First-principles data

| Crystal | Symmetry | experimental value | Method | Volume [Å³ per atom] |
|---|---|---|---|---|
| La2Cu2O5 | Pna21 | La2Cu2O5 (Pbam): volume = 12.53 Å³/atom (diffraction) | r2SCAN+U | 15.2 |
| NpWO6 | P4 | - | r2SCAN+U | 15.3 |
| Cu12FeAl3S16 | I-43m | - | r2SCAN | 17.8 |
| Cs2PtC18H18Cl6 | P-3m1 | - | r2SCAN+rVV10 | 11.7 |
| CaIn2S4 | Fd-3m | volume = 22.33 Å³/atom (diffraction) | HSEsol | 24.1 |
| LiNbTeSe | P63mc | - | r2SCAN | 20.6 |
| SnWS2 | P63/mmc | - | r2SCAN+rVV10 | 20.6 |
| Pd2Te3 | R-3m | - | r2SCAN+rVV10 | 23.6 |
| BaPd2Ge2 | I4/mmm | - | PBEsol | 21.2 |
| cubic ZnIn2S4 | - | volume = 21.21 Å³/atom (diffraction) | HSE06 | 21.5 |
| SiTeS | P21/c | - | optB86b-vdW | 28.8 |
| GaP3N6 | I-42d | - | r2SCAN | 10.7 |
| Li2Lu2CO2 | R-3m | - | r2SCAN | 11.6 |
| Sc6Sb2TeI6 | P-3m1 | - | r2SCAN | 31.7 |
| Zn3AsP | I41/acd | - | r2SCAN+rVV10 | 19.0 |
| Au8Si3 | Ibam | - | r2SCAN | 17.8 |